{"formula": "cubic silver(I) oxide", "sg": "No. 224", "case": "biaxially strained by +1.6% in the (001) plane", "experiment": "unstrained Ag2O (Pn-3m): highest zone-centre phonon = 540 cm⁻¹ (powder, 300 K, far-infrared absorption)", "xc": "DFT-PBEsol", "remark": "without LO-TO splitting", "highest zone-center phonon frequency [cm⁻¹]": 571}
{"formula": "ordered Mg0.75Zn0.25O", "sg": "No. 65", "xc": "PBE+D3", "remark": "without LO-TO splitting", "highest zone-center phonon frequency [cm⁻¹]": 565}
{"formula": "HYO2", "sg": "No. 31", "xc": "WC", "remark": "without LO-TO splitting", "highest zone-center phonon frequency [cm⁻¹]": 2444}
{"formula": "K2CrO4", "sg": "Cmcm", "xc": "MACE-MPA-0 (machine-learned potential)", "remark": "without LO-TO splitting", "highest zone-center phonon frequency [cm⁻¹]": 913}
{"formula": "anatase titanium dioxide", "case": "biaxially strained by -3% in the (100) plane", "experiment": "unstrained TiO2 (anatase, I41/amd): highest zone-centre phonon = 639 cm⁻¹ (powder, Raman)", "xc": "DFT-r2SCAN", "remark": "without LO-TO splitting", "highest zone-center phonon frequency [cm⁻¹]": 697}
{"formula": "ordered In1.5Al0.5O3", "sg": "No. 146", "case": "under biaxial strain of -3.6% in the (0001) plane, other dimensions fixed", "xc": "MACE-MPA-0 (machine-learned potential)", "remark": "without LO-TO splitting", "highest zone-center phonon frequency [cm⁻¹]": 693}
{"formula": "Li3Ag", "sg": "No. 225", "xc": "BLYP", "remark": "without LO-TO splitting", "highest zone-center phonon frequency [cm⁻¹]": 364}
{"formula": "NaCuS", "sg": "P4/nmm", "case": "+2% biaxial strain in the (001) plane", "xc": "PET-MAD-S 1.6 (machine-learned potential)", "remark": "without LO-TO splitting", "highest zone-center phonon frequency [cm⁻¹]": 259}